DFT results

Calculations on Ta5Mo [P-1] with HISS yield a computed electronic band gap of 0.00 eV.
With TPSS, we obtain for Sn4C3Ge [I-42m] a computed electronic band gap of 0.00 eV.
With sX-LDA, we obtain for TaGa2 [#123] a computed electronic band gap of 0.00 eV.
With mBJ, we obtain for half-Heusler TiIrAs [F-43m] (-1% biaxial strain in the (001) plane) a computed electronic band gap of 1.18 eV.
Calculations on LiO2Cl [#63] (at 3 gigapascals) with GW (G0W0 from HSE06) yield a computed electronic band gap of 6.56 eV.
With hybrid DFT (HSE06), we obtain for CaAuO2 [#12] a computed electronic band gap of 2.29 eV.
With DFT (r2SCAN), we obtain for NaFeS3 [#148] ((0001) plane strained biaxially by +1%) a computed electronic band gap of 0.00 eV.
Calculations on Ba2H3Br [#164] with hybrid DFT (HSE06) yield a computed electronic band gap of 3.09 eV.
Calculations on HfTiMoPt [#139] with HISS yield a computed electronic band gap of 0.00 eV.
With hybrid DFT (HSE06), we obtain for ZnTiO3 (zinc metatitanate) [#2] (+2% equibiaxial strain in (001), other strain components zero) a computed electronic band gap of 4.95 eV. Experiment gives unstrained ZnTiO3 (R-3) a band gap of 3.1 eV.
With DFT-LDA, we obtain for rock-salt CdS [Fm-3m] (+3% biaxial strain in the (111) plane, other dimensions held) a computed electronic band gap of 0.00 eV. As measured, unstrained CdS (P63mc) has a band gap of 2.4 eV (bulk).
With HISS, we obtain for CrSe2 [Pa-3] (on the lattice of CrS2) a computed electronic band gap of 0.00 eV. Experimentally, CrSe2 (1H (trigonal prismatic) monolayer, P63/mmc) has a band gap of 0.75 eV (monolayer, film, nanostructure, scanning tunneling spectroscopy).
Calculations on CsKAuP [P21/m] with DFT (r2SCAN) yield a computed electronic band gap of 1.01 eV.
With hybrid DFT (HSE06), we obtain for SrSc2O4 (strontium scandate) [#40] a computed electronic band gap of 4.92 eV.
With N12, we obtain for ZnGa2Te2Se2 [#5] a computed electronic band gap of 0.98 eV.
Calculations on TeSe2 [C2] (-1% uniaxial strain along [010]) with GLLB-SC yield a computed electronic band gap of 1.50 eV.
With hybrid DFT (HSE06), we obtain for Hf3TiO8 [P-43m] a computed electronic band gap of 5.14 eV.
With DFT (r2SCAN), we obtain for RbVCl6 [#216] a computed electronic band gap of 1.02 eV.
Calculations on MgScZn2 [Fm-3m] with hybrid DFT (HSE06) yield a computed electronic band gap of 0.00 eV.
Calculations on Mg3Te2S [#9] ((001) plane strained biaxially by -1.5%) with M05-2X yield a computed electronic band gap of 5.32 eV.
Calculations on RbCdIrI2Br2Cl2 [#1] with hybrid DFT (HSE06) yield a computed electronic band gap of 3.08 eV.
Calculations on MoRu3 [#139] with hybrid DFT (HSE06) yield a computed electronic band gap of 0.00 eV.
With HSE06+D3, we obtain for SO2 (sulfurous anhydride) [#4] (at 3 gigapascals) a computed electronic band gap of 3.69 eV.
With hybrid DFT (HSE06), we obtain for Rb2KRhF6 [#225] a computed electronic band gap of 4.73 eV.